Computed values

r²SCANh run on C34H42N6NiS4 in P-1, at 1 GPa finished: theoretical bandgap = 1.14 eV
PBEsol run on monoclinic intermetallic CoNiCu3 in Cm, +1.8% [001]/[010] shear strain finished: theoretical bandgap = 0.00 eV
r²SCAN+rVV10 run on tetragonal hafnium iron platinum antimonide Hf2FePtSb2 in I-42d, (001) in-plane biaxial strain of +2.4% finished: theoretical bandgap = 1.14 eV
HSE06+D3 run on Si2H4O2SSe in Pc, at 3 GPa finished: theoretical bandgap = 4.40 eV
r²SCAN+rVV10 run on rhombohedral ordered AlP0.2Sb0.8 in R3m, (0001) in-plane biaxial strain of +1.5% finished: theoretical bandgap = 0.59 eV
HSE06 run on Ga4Al2AsSb5 in C2, -0.5% biaxial strain in the (001) plane finished: theoretical bandgap = 1.17 eV
B1WC run on orthorhombic nitrogen (N) in Cmcm, under an applied pressure of 4.5 GPa finished: theoretical bandgap = 8.19 eV; vs experimental value: N2 (Pa-3): optical gap 8.5 eV (film, 6 K, VUV absorption)
r²SCAN50 run on InAl5As3P3 in P3m1 finished: theoretical bandgap = 3.40 eV
HSE06 run on keatite (silicon dioxide) in P43212, uniaxially strained by +1.5% along [001] finished: theoretical bandgap = 7.49 eV; vs experimental value: unstrained SiO2 (α-quartz, P3121): band gap 8.9 eV
HSE03 run on cubic strontium lead oxide Sr3PbO4 in Pm-3m, using the Sr3CaO4 cell parameters finished: theoretical bandgap = 1.91 eV
HISS run on Pt6Ni5Si in Cmmm finished: theoretical bandgap = 0.00 eV
PBEsol+DMFT run on cubic intermetallic LuNiZn4 in F-43m, using the LuRuZn4 cell parameters finished: theoretical bandgap = 0.00 eV
PBEsol+SOC run on trigonal tungsten tin carbide WSn4C5 in P3m1 finished: theoretical bandgap = 0.00 eV
B3LYP run on triclinic ordered MgAs0.5P3.5 in P1, uniaxially strained by -2% along [001] finished: theoretical bandgap = 1.59 eV
LDA run on tetragonal magnesium ruthenium cobalt carbide MgRuCo2C in P4/mmm finished: theoretical bandgap = 0.00 eV
HSE06 run on tetragonal intermetallic Zr2ZnAl in P4/mmm finished: theoretical bandgap = 0.00 eV
r²SCAN+rVV10 run on MnNiV2O7 in C2, -1.5% uniaxial strain along [001] (remark: not the ground state) finished: theoretical bandgap = 0.83 eV
HSE06+D3(BJ) run on monoclinic ReHf2S3Se3 in Cm finished: theoretical bandgap = 0.00 eV
HSE06 run on wurtzite indium(III) antimonide finished: theoretical bandgap = 0.33 eV; vs experimental value: InSb (cubic, F-43m): band gap 0.18 eV (300 K)
BEEF-vdW run on Bi4Se3Te3 in R3m finished: theoretical bandgap = 0.45 eV
r²SCANh run on trigonal AlGa3TeSe3 in P3m1, (0001) in-plane biaxial strain of +1.5% finished: theoretical bandgap = 1.17 eV
GW (G0W0 from r²SCAN) run on orthorhombic magnesium cadmium mercury telluride MgCd2Hg2Te5 in Imm2, (001) in-plane biaxial strain of +1.5% finished: theoretical bandgap = 0.94 eV
HISS run on monoclinic MnBGe in P21/m (remark: doubtful) finished: theoretical bandgap = 1.03 eV
PBE0 run on monoclinic Zn4Cd2Mg6Te3Se9 in Pm finished: theoretical bandgap = 2.20 eV
HSE06 run on BaHfS4 in C2/c finished: theoretical bandgap = 2.81 eV
r²SCAN+D3(BJ) run on β-indium monoselenide, (0001) in-plane biaxial strain of +1% finished: theoretical bandgap = 0.67 eV; vs experimental value: unstrained InSe (P63/mmc): band gap 1.34 eV (12 K, photoluminescence)
HSE06 run on tetragonal strontium copper manganese germanide SrCuMnGe2 in I-4m2, uniaxially strained by +3% along [001] finished: theoretical bandgap = 0.00 eV
AM05 run on monoclinic strontium magnesium oxide SrMgO4 in C2, (100) in-plane biaxial strain of +1% finished: theoretical bandgap = 2.86 eV
HSE06 run on trigonal intermetallic CoCu in P-3m1 finished: theoretical bandgap = 0.00 eV
LDA run on rhombohedral iridium trioxide (IrO3) in R-3c, (11-20) in-plane biaxial strain of -1% finished: theoretical bandgap = 0.00 eV
PBEsol run on cubic intermetallic MnCuCoAl in F-43m finished: theoretical bandgap = 0.00 eV
evGW@r²SCAN run on rhombohedral thallium bismuth chloride TlBiCl6 in R-3m finished: theoretical bandgap = 3.68 eV